Calculated properties

| crystal | symmetry | case | theory | remark | highest phonon wavenumber at q = 0 (without LO–TO splitting) [1/cm] | lab value |
|---|---|---|---|---|---|---|
| Ta-Co-Cu compound TaCoCu4 | F-43m | using the TaIrCu4 cell parameters | hybrid DFT (HSE06) | without LO-TO splitting | 388 | - |
| calcium bismuth sulfide CaBiS3 | C2/m | - | PET-OMAD-S (machine-learned potential) | without LO-TO splitting | 382 | - |
| Ti2Pt2GeSn | R3m | - | r2SCAN+D3(BJ)-ATM | without LO-TO splitting | 297 | - |
| radium strontium selenide Ra3SrSe4 | Cmmm | using the Ra3SrS4 cell parameters | DFT (PBEsol) | without LO-TO splitting | 158 | - |
| Sc3As2S | Immm | at 15 GPa | PET-MAD-S 1.6 (machine-learned potential) | without LO-TO splitting | 346 | - |
| Ag2CuAl | P4mm | - | DFT (PBEsol) | without LO-TO splitting | 266 | - |
| YAgCu | I4mm | - | hybrid DFT (HSE06) | without LO-TO splitting | 182 | - |
| fluorite-type PtSn2 | - | (111) in-plane biaxial strain of +2% | DFT (PBEsol) | without LO-TO splitting | 144 | - |
| Ca2Cu2AsSb | P-6m2 | (10-10) in-plane biaxial strain of -1.2% | DFT (PBEsol) | without LO-TO splitting | 248 | - |
| MoSnS2Se2 | Pm | - | rVV10 | without LO-TO splitting | 362 | - |
| indium copper oxide InCu3O2 | P2 | - | MACE-MPA-0+D3(BJ) (machine-learned potential) | doubtful: it relaxed to a cell whose proportions differ from the given one's by over 8%; without LO-TO splitting | 642 | - |
| hafnium tantalum platinum sulfide HfTa2Pt2S10 | C2/m | (100) in-plane biaxial strain of +1.5%, no out-of-plane cell relaxation | r2SCAN+D3(BJ) | without LO-TO splitting | 370 | - |
| Zr-Au-Li compound ZrAuLi2 | Pmm2 | - | DFT (PBEsol) | without LO-TO splitting | 388 | - |
| orthorhombic BaSi2 | - | uniaxial strain ∥ [001]: +1.5%, transverse dimensions constant | DFT (PBEsol) | without LO-TO splitting | 484 | BaSi2 (orthorhombic, Pnma): highest zone-centre phonon 486 cm⁻¹ (film, Raman microscopy) |
| MgZn2SSe2 | I-4m2 | - | DFT (PBEsol) | without LO-TO splitting | 340 | - |
| SrSiSO6 | P312 | - | SevenNet-l3i5+D3(BJ) (machine-learned potential) | without LO-TO splitting | 880 | - |